monoclinic CuF2 was studied in LAK, where its spin magnetic moment μ_S on the copper atom equals 0.78 μ_B. In experiments on it, the ordered moment is 0.75 μB (monoclinic distorted rutile, for Cu, neutron powder diffraction).
Within PBE+U, MnAl2O4 spinel in Fd-3m is found to have a spin magnetic moment μ_S on the manganese atom of 4.03 μ_B. In the lab, it shows an ordered moment of 3.3 μB (spinel, for Mn, neutron diffraction).